Simulation summary

Pb1 Si6 Sn1 (P4̄2m), lattice fixed to that of SnGeSi₆ / DFT (PBE) / lowest optical phonon frequency at Γ (imaginary shown as negative): 44.74 cm-1
zinc telluride (ZnTe) (P6₃mc), uniaxially strained by +1% along [0001] / DFT-LDA / strain energy E_s: 0.659 meV/atom / uniaxial stress (tension positive): 0.751 GPa
Mo1 Se4 Te4 W3 (Pmm2), uniaxially strained by +2% along [001] / PBE0@PBE (remark: doubtful: the step to a band edge, which was taken from another method's bands, may not hold here) / calculated VBM–CBM gap: 1.7 eV
Li2NbSe2 (Fmm2) / DFT (r2SCAN) / formation energy from the elements: -0.8 eV per atom
Sn5Ge4Pb (R3m) / GFN1-xTB (tight binding) / volume: 31 Å³ per atom
Ga1 In1 S2 (P6̄m2) / PBE+D3 / lowest optical phonon frequency at Γ (imaginary shown as negative): 23.46 cm-1
Ba3 O9 Ru2 Zr1 (P3̄m1) / DFT (PBE) / elastic stiffness c13: 105.2 GPa / elastic stiffness c33: 268.9 GPa / elastic stiffness c44: 97.79 GPa
Nb1 Si2 Ti1 (Immm), (001) in-plane biaxial strain of +0.5% / DFT (PBE) / volume: 15 Å³ per atom
zinc germanium nitride (ZnGeN₂) (P3m1) / vdW-DF-cx / lowest optical phonon frequency at Γ (imaginary shown as negative): 112.0 cm-1
lithium bismuthate (LiBiO₃) (R3̄c), lattice fixed to that of LiNbO₃ / SevenNet-0 (machine-learned potential) / bulk elastic modulus: 163 GPa
Nb1 Ni6 V1 (C2/m), uniaxially strained by +2% along [001] / vdW-DF-C09 / calculated VBM–CBM gap: 0.0 eV
Ag1 Au6 Mg5 (P3m1), lattice fixed to that of AgAu₆In₅ / DFT (PBEsol) / near-Fermi-level density of states (DOS, window half-width ≈ 0.4 eV): 0.331 states/eV per atom
O6 Sc2 Sn1 Sr1 (R32) / DFT (PBEsol) (remark: doubtful) / hole eff. mass (directional harmonic avg.): 1.535 m₀
CaSnO2 (P4mm) / HSE06@PBE / calculated VBM–CBM gap: 2.3 eV
O6 Pb2 Sn1 Ti1 (Pmm2), (001) in-plane biaxial strain of -1.5% / hybrid DFT (HSE06) / calculated VBM–CBM gap: 3.4 eV
wurtzite indium antimonide, Cmc2₁ starting structure / DFT (r2SCAN) / ρ_calc: 5.570 g/cm^3 / average nearest-neighbor distance: 2.838 Å / cell length a: 4.625 Å / lattice parameter c: 7.614 Å / minimum nearest-neighbour distance for In: 2.838 Å [measured: InSb (F-43m): density 5.775 g/cm³ (298 K); InSb (P63mc): a = 4.571, c = 7.522 Å (nanostructure, X-ray diffraction)]
MnP-type nickel monosilicide (Pnma), [010], [100] shear strain component = +4.5% / PET-MAD-S 1.6 (machine-learned potential) / strain energy E_s: 9.511 meV/atom / τ_shear: 5.690 GPa
Al1 Ge1 O6 Si1 (P2), (001) in-plane biaxial strain of +1.6% / PET-OMAD-S (machine-learned potential) / volume: 16 Å³ per atom
niobium dioxide (NbO₂) (I4₁/amd), (001) in-plane biaxial strain of +3% / DFT (PBEsol) / calculated VBM–CBM gap: 0.0 eV [measured: unstrained NbO2 (I41/a): band gap 0.88 eV]
Na5 Rb1 S6 (Amm2) / DFT (PBEsol) / calculated VBM–CBM gap: 0.7 eV
ScInO3 (R-3) / PBEsol0 / calculated minimum direct band gap: 5.685 eV
silicon disulfide (SiS₂) (P6₃/mmc) / PBE+D3(BJ) / ρ_calc: 2.925 g/cm^3 / average nearest-neighbor distance: 2.359 Å / cell length a: 3.212 Å / lattice parameter c: 11.72 Å / minimum nearest-neighbour distance for Si: 2.359 Å [measured: SiS2 (orthorhombic, Ibam): density 2.02 g/cm³]
Ca1 Mg4 Zr1 (P6̄m2) / MACE-MPA-0 (machine-learned potential) (remark: without LO-TO splitting) / highest optical phonon frequency at Γ: 305 cm-1
Mo1 O5 Zr1 (I4mm) / PET-MAD-S 1.6 (machine-learned potential) / volume: 19 Å³ per atom